| crystal | symmetry | system | expt. | functional | result |
|---|---|---|---|---|---|
| tetragonal MnIr₂Al₃ | P4/mmm | - | - | MACE-MPA-0 (machine-learned potential) | arithmetic mean of the Voigt and Reuss shear moduli 103.7 GPa; modulus of elasticity (Hill average) 256.7 GPa; elastic constant C11 278.1 GPa; elastic constant C12 115.7 GPa; elastic constant C13 113.2 GPa; elastic constant C33 233.9 GPa |
| CsNbO3 | P4mm | - | - | RPA@r²SCAN | formation energy per atom -2.60 eV per atom |
| orthorhombic C₂HgN₂O₂ | Cmce | - | optical gap = 4.4 eV (optical measurement) | B1WC | calculated minimum vertical band gap 4.970 eV |
| tetragonal BaLu₂PdO₅ | P4/mbm | - | - | PBEsol | energy at which optical absorption first reaches 10 per micrometre 3.133 eV; R(589 nm) 21.45 %; index of refraction n for 589 nm light 2.724; optical extinction coefficient at a wavelength of 589 nm 0.049; index of refraction n for 193 nm light 2.242; optical extinction coefficient at a wavelength of 193 nm 1.225 |
| tetragonal Cr₅Cu | P4/mmm | - | - | SevenNet-l3i5 (machine-learned potential) | formation energy per atom 0.11 eV per atom |
| monoclinic C₃H₉ClSn | P2₁/m | - | - | optB88-vdW | calculated minimum vertical band gap 4.661 eV |
| kesterite Cu2ZnGeS4 | I-4 | - | - | AM05 | volume per atom 18.3 Å^3/atom |
| cubic AuSnSb | F4̄3m | - | - | MS2 | formation energy per atom -0.08 eV per atom |
| tetragonal Ti₂CrMo | P4/mmm | - | - | rMS-RPBEl | net spin moment 0.67 Bohr magnetons per atom |
| NiAs-type BaO | P6₃/mmc | on the lattice of RaO | unstrained BaO (phase not stated): electron mass = 0.86 m_e (500 to 700 K, polaron, Hall mobility) | r²SCAN+SOC | conduction-band effective mass 0.62 m₀ |
| tetragonal Cr₂B | I4/mcm | - | - | revTPSS | R(589 nm) 59.89 %; index of refraction n for 589 nm light 3.628; optical extinction coefficient at a wavelength of 589 nm 3.842; index of refraction n for 193 nm light 1.288; optical extinction coefficient at a wavelength of 193 nm 2.422 |
| orthorhombic WSeS | Imm2 | - | WSeS (P3m1): optical gap = 1.89 eV (film, 1 layer, 4 K, reflectance contrast and photoluminescence) | BEEF-vdW | calculated energy band gap 1.07 eV |